Computed values

DFT (PBEsol) predicts that MgHgZn2Te4 (R3m) has a directionally averaged hole effective mass (harmonic mean) of 0.148 mₑ.
rVV10 predicts that Sr3As2O4Te2 (R-3m, No. 166) has a directionally averaged hole effective mass (harmonic mean) of 0.296 mₑ.
hybrid DFT (HSE06) predicts that TaPd2Cu (P4/mmm, No. 123) has a theoretical Eg of 0.00 eV.
HSE06+D3(BJ) predicts that TiPtO4 (Cmmm, No. 65) (remark: doubtful: it includes the strain energy of another functional's geometry) has a structural energy difference relative to the Imm2 form of -7.55 meV per atom.
DFT (r2SCAN) gives Sn9Si7 (P3m1, No. 156) (P = 6 GPa) an a-axis length of 4.142 Å, a cell length c of 27.70 Å, a crystal density of 5.104 g cm⁻³, a mean NN distance of 2.511 Å, a minimum first-shell distance around Sn of 2.509 Å and a longest Sn bond length in the first coordination shell of 2.739 Å.
DFT (PBEsol) gives Ag2CdSnSe3Te (Cm, No. 8) a mean Cd-site bond distance (CN = 4) of 2.708 Å.
DFT (r2SCAN) predicts that PbCdSTe (R3m, No. 160) (+3% biaxial strain parallel to (0001)) has a theoretical direct band gap of 0.890 eV.
MACE-MPA-0 (machine-learned potential) gives Mg2Ge (P-62m, No. 189) a structural energy difference relative to the Fm-3m form of 66.90 meV per atom.
CHGNet 0.3.0 (machine-learned potential) gives ZnNi3O4 (Pm-3n) a mean atomic volume of 10.3 Å³ per atom.
hybrid DFT (HSE06) predicts that MgBePbGeAs4 (C2, No. 5) has an E_f of -0.21 eV per atom.
vdW-DF gives Ti2PtNiCu2Al2 (P-4m2, No. 115) a near-Fermi-level density of states (DOS, window half-width ≈ 0.2 eV) of 0.498 states/eV per atom.
TPSS gives Ge6SiC (P3m1) a theoretical Eg of 0.00 eV.
HISS gives GeSe (P6_3/mmc, No. 194) a mean atomic volume of 22.5 Å³ per atom. In the lab, GeSe (Pnma) shows a volume of 22.57 Å³/atom (diffraction).
rev-vdW-DF2 gives O (C2/m, No. 12) (P = 1.5 GPa) a mean atomic volume of 10.9 Å³ per atom.
SCAN predicts that Y2Sc2BiS3 (Cmmm, No. 65) has a near-Fermi-level density of states (DOS, window half-width ≈ 0.2 eV) of 0.416 states/eV per atom.
GLLB-SC predicts that C6H14Te5 (C2, No. 5) (P = 3 GPa) (remark: doubtful) has an effective mass of electrons of 1.14 mₑ.
DFT (PBEsol) predicts that HfTe5 (Cmcm, No. 63) (remark: doubtful: it includes the strain energy of another functional's geometry) has an E_f of -0.41 eV per atom.
DFT (PBEsol) gives CoNi2Ge (P4/mmm, No. 123) a net spin moment of 0.25 μB/atom.
DFT (PBEsol) gives VPtAl (P6_3/mmc, No. 194) (FM ordering) an a-axis length of 4.353 Å, a cell length c of 5.155 Å, a crystal density of 10.72 g cm⁻³ and a mean NN distance of 2.535 Å.
PBEsol+SOC predicts that NaLi2MoF6 (R-3, No. 148) has a net spin moment of 0.30 μB/atom.
r2SCAN+SOC predicts that K2MgBr2Cl2 (I4/mmm, No. 139) has an E_f of -2.12 eV per atom.
DFT (PBEsol) gives SrCd2As2 (P-3m1, No. 164) (uniaxially strained by +0.8% along [0001]) a minimum optical phonon frequency ω_min at the Γ point (imaginary modes negative) of 61.04 cm^-1.
TM gives C22H12N2O2S (P-1, No. 2) (P = 1 GPa) (remark: doubtful) a directionally averaged hole effective mass (harmonic mean) of 5.926 mₑ.
DFT (r2SCAN) predicts that La2TaPt4Si3 (P-4m2, No. 115) has a mean atomic volume of 19.0 Å³ per atom.